Calculated properties

When LiCaN (space group No. 62) (+2% biaxial strain in the (001) plane) is calculated with DFT (PBEsol), the lattice constant a is 8.581 Å, the lattice constant b is 3.702 Å, the lattice constant c is 5.408 Å, the density is 2.359 g/cm³, the mean distance to the nearest neighbour is 2.205 Å and the shortest distance from Li to its first shell of neighbours is 2.089 Å. In the lab, LiCaN (Pnma) shows a = 8.493, b = 3.682, c = 5.55 Å (powder X-ray diffraction, on the paper's own axes). We ran SevenNet-l3i5 (machine-learned potential) on Si3GeSn2 (space group I-4m2) (at 1 GPa) and found that its lowest optical phonon at the zone centre (negative if imaginary) is 75.30 cm⁻¹.